DFT results

| crystal | space group | system | theory | remark | result | observed |
|---|---|---|---|---|---|---|
| Zr2MoWGe4Si4 | C222, no. 21 | - | vdW-DF | - | electronic density of states near the Fermi level (within about 0.4 eV) 0.250 states/eV per atom | - |
| CsNa2Bi | Fm-3m | - | r2SCAN | - | average volume per atom 34.4 A^3/atom | - |
| ZnIn4N4S | R3m | +2% biaxial strain in the (0001) plane | HSE06 | - | calculated energy gap 0.42 eV | - |
| Cd3GeI8 | R-3m, no. 166 | biaxially strained by +1% in the (0001) plane, cell otherwise fixed | rVV10 | - | frequency of the lowest Γ-point optical mode (negative values denote imaginary frequencies) 32.98 1/cm | - |
| CaY2GeO6 | R-3 | - | PBEsol | - | ΔH_f -2.93 eV atom⁻¹ | - |
| Al3GaP2AsSb | Pmm2, no. 25 | - | PBEsol | - | average volume per atom 23.0 A^3/atom | - |
| Sr2LuSbO6 | C2/m, no. 12 | fixed Sr2LuBiO6 cell | PBEsol | - | calculated minimum direct energy gap 3.288 eV | - |
| Zr3Sc2Zn | P4/mmm | - | HSE06 | - | bulk modulus B_0 81 GPa | - |
| KCoSe2 (potassium cobalt selenide) | R3m, no. 160 | - | LDA | - | average volume per atom 20.0 A^3/atom | - |
| Cs2AuP (cesium gold phosphide) | Cmcm, no. 63 | - | r2SCAN | - | directionally averaged hole effective mass (harmonic mean) 0.832 m_0; highest Γ-point phonon frequency of the simulation cell 291.5 1/cm | - |
| BaSe3 (barium selenide) | Cmcm, no. 63 | - | r2SCAN | - | electron effective mass m* 0.27 m_0 | - |
| AgCuZnGeTe4 | I-4, no. 82 | - | PET-MAD-S 1.6 (machine-learned potential) | - | frequency of the lowest Γ-point optical mode (negative values denote imaginary frequencies) 47.00 1/cm; mean phonon thermal conductivity κ_ph at a temperature of 300 K 4.189 W/(m·K); lattice thermal conductivity κ_⊥ (normal to c) at 300 K 4.407 W/(m·K); lattice thermal conductivity parallel to c (300 K) 3.755 W/(m·K); average lattice thermal conductivity of the isotopically pure crystal at 300 K 4.246 W/(m·K) | - |
| Mg8SeSTe6 | Pm, no. 6 | uniaxial strain ε = +2% along [010] | HSE06 | - | average volume per atom 31.3 A^3/atom | - |
| CsCu3Se2 | P-3m1 | - | PBEsol | - | average volume per atom 28.6 A^3/atom | - |
| MgZn3Te4 | P-43m | -1.5% biaxial strain in the (110) plane | LDA | - | average volume per atom 28.7 A^3/atom | - |
| Cs2YLuS4 (cesium yttrium lutetium sulfide) | P-3m1, no. 164 | fixed Cs2LaLuS4 cell | TM | - | calculated minimum direct energy gap 2.836 eV | - |
| Ga3NAs2 | P3m1 | +2.4% biaxial strain in the (10-10) plane, other dimensions held | HSE06 | - | calculated energy gap 0.00 eV | - |
| Ge4SSeTe2 | R3m, no. 160 | under 3 GPa | SevenNet-l3i5 (machine-learned potential) | - | frequency of the lowest Γ-point optical mode (negative values denote imaginary frequencies) -43.11 1/cm | - |
| Ac4N2Te3 | C2/m, no. 12 | - | r2SCANh | - | calculated minimum direct energy gap 1.949 eV | - |
| Ga6ScAlO12 (gallium scandium aluminum oxide) | R-3, no. 148 | - | MACE-MPA-0 (machine-learned potential) | - | shear modulus (VRH average) 67.83 GPa; E_VRH 180.8 GPa; elastic constant C11 270.1 GPa; elastic constant C12 125.3 GPa; elastic constant C13 143.2 GPa; elastic constant C33 263.3 GPa | - |
| Na4HF3 | Pm-3m, no. 221 | - | AM05 | - | low-frequency dielectric constant 6.3 | - |
| CoPdNi4 intermetallic | F-43m, no. 216 | - | PBEsol | - | average volume per atom 11.4 A^3/atom | - |
| MgWSe4 (magnesium tungsten selenide) | P2/c, no. 13 | - | LDA | without LO-TO splitting | highest optical phonon frequency at Γ 276 1/cm | - |
| K2NiF4-type Ca2SiO4 | - | - | vdW-DF3-opt1 | - | average volume per atom 10.6 A^3/atom | Ca2SiO4 (P21/c): volume 12.32 Å³/atom (diffraction) |
| GeSnO4 | Cmmm | - | PBEsol | - | bulk modulus B_0 210 GPa | - |
| ZrSn3Te8 (zirconium tin telluride) | R-3m, no. 166 | - | r2SCAN+D3(BJ) | - | electronic density of states near the Fermi level (within about 0.4 eV) 0.529 states/eV per atom | - |
| MoCo5 intermetallic | Cmmm, no. 65 | - | MACE-MPA-0 (machine-learned potential) | - | ΔH_f 0.05 eV atom⁻¹ | - |
| PtNiCoAl3 | P4mm | - | MACE-MPA-0 (machine-learned potential) | - | bulk modulus B_0 188 GPa | - |
| Ti3SbGa2N2 | P3m1, no. 156 | - | r2SCAN+SOC | - | ΔH_f -0.86 eV atom⁻¹ | - |
| Y3NbN4 | Cmmm | - | r2SCAN | - | average volume per atom 13.3 A^3/atom | - |
| VFe2 intermetallic | I4/mmm, no. 139 | - | r2SCAN | doubtful | average volume per atom 12.3 A^3/atom | - |
| Mg3ZnSe4 | Amm2 | - | LDA | - | average volume per atom 26.0 A^3/atom | - |